cubic CsNiO2 (space group Fd-3m) by r2SCAN+U -> V/N 18.3 A^3/atom
monoclinic La6O8(O2) (space group C2/m) by DFT (r2SCAN) -> V/N 17.4 A^3/atom
cubic Zn2Co3IrS8 (space group P-43m) by DFT (r2SCAN) -> V/N 16.3 A^3/atom
RbNbO3 (space group P4mm) by DFT (r2SCAN) -> V/N 16.2 A^3/atom; vs experiment: RbNbO3 (P-1): volume = 17.24 Å³/atom (diffraction)
orthorhombic CuP (space group Cmcm), without spin polarization by r2SCAN+rVV10 -> V/N 14.5 A^3/atom
monoclinic Ti2GeO2 (space group C2/m) by DFT (PBEsol) -> V/N 12.1 A^3/atom
monoclinic Co3Ag3Sb4 (space group Pm), without spin polarization by r2SCAN+rVV10 -> V/N 17.8 A^3/atom
trigonal NaGaSn7 (space group P31) by r2SCAN+rVV10 -> V/N 32.6 A^3/atom
monoclinic Ca3CSe (space group Cm) by DFT (r2SCAN) -> V/N 28.7 A^3/atom
triclinic Sc2MoN (space group P-1) by DFT (r2SCAN) -> V/N 15.3 A^3/atom
K2Ba3Nb2Re2O13 (space group C2/m) by DFT (r2SCAN) -> V/N 15.6 A^3/atom
monoclinic Y3O4 (space group P21/c) by DFT (r2SCAN) -> V/N 16.3 A^3/atom